Simulation summary

Bi<sub>2</sub>ScSb in Cmc2<sub>1</sub> by HSE06 hybrid DFT -> bulk modulus 54 GPa
AgAlS<sub>2</sub> (silver aluminum sulfide) in P4<sub>2</sub>/m by GGA-PBEsol -> bulk modulus 10 GPa
Sn<sub>4</sub>AgCo<sub>2</sub> in R-3m by r2SCAN meta-GGA -> bulk modulus 96 GPa
KTlCl2 in R-3m by SevenNet-0 (machine-learned potential) -> bulk modulus 17 GPa
Ba3PbS4 in P4/mmm by PET-OMat-S (machine-learned potential) -> bulk modulus 43 GPa
Zn<sub>4</sub>Al<sub>6</sub>Sr in P-6m2 by GGA-PBEsol -> bulk modulus 70 GPa
CdCuLaAs<sub>2</sub> in P3m1 by PET-OMAD-S (machine-learned potential) -> bulk modulus 55 GPa
Sr<sub>5</sub>BaO<sub>6</sub> in C2/m by MACE-MPA-0 (machine-learned potential) -> bulk modulus 82 GPa
Ni<sub>6</sub>NbSi in P4/mmm by PET-OMat-S (machine-learned potential) -> bulk modulus 214 GPa
monoclinic strontium carbide by GGA-PBEsol -> bulk modulus 48 GPa
ordered Mg<sub>0.5</sub>Cd<sub>0.25</sub>Zn<sub>0.25</sub>Se in I-42m by PET-OMat-S (machine-learned potential) -> bulk modulus 48 GPa
Fe<sub>2</sub>MnSi<sub>3</sub> in Cmmm, on the lattice of MnFe2Ge3 by PET-OMat-S (machine-learned potential) -> bulk modulus 112 GPa
In<sub>4</sub>CdPd in P4/mmm by GGA-PBEsol -> bulk modulus 58 GPa
Ti4MoGeSi2 in Cmmm by GGA-PBEsol -> bulk modulus 162 GPa
Ni<sub>7</sub>CoB<sub>4</sub> in Amm2 by SevenNet-0 (machine-learned potential) -> bulk modulus 233 GPa
cinnabar-type cadmium telluride by GGA-PBEsol -> bulk modulus 47 GPa [experimental value: CdTe (4-coordinated): bulk modulus 42 GPa]
alpha-molybdenum monoboride by r2SCAN meta-GGA -> bulk modulus 325 GPa [experimental value: bulk modulus 311 GPa (powder, angle-dispersive X-ray diffraction in a diamond anvil cell)]
BiMgNaI<sub>6</sub> in P312 by SevenNet-l3i5+D3(BJ) (machine-learned potential) -> bulk modulus 20 GPa
ordered Hg<sub>0.2</sub>Cd<sub>0.8</sub>S<sub>0.4</sub>Te<sub>0.6</sub> in R3m by Stillinger-Weber (force field) -> bulk modulus 48 GPa
ordered LiLuPdSn<sub>0.5</sub>Si<sub>0.5</sub> in R3m, on the lattice of Li2Lu2Pd2SiGe by r2SCAN meta-GGA -> bulk modulus 128 GPa
Hf<sub>2</sub>CS in P6<sub>3</sub>/mmc, on the lattice of Hf2CSe by GGA-PBEsol -> bulk modulus 142 GPa
CdRhIrTi in F-43m by PET-MAD-S 1.6 (machine-learned potential) -> bulk modulus 200 GPa
H<sub>5</sub>NCl<sub>2</sub> in Imm2 by PBEsol+D3 -> bulk modulus 24 GPa
TaFeSr<sub>2</sub>O<sub>6</sub> in Fm-3m by GGA-PBEsol (remark: doubtful: two programs disagree under PBEsol) -> bulk modulus 141 GPa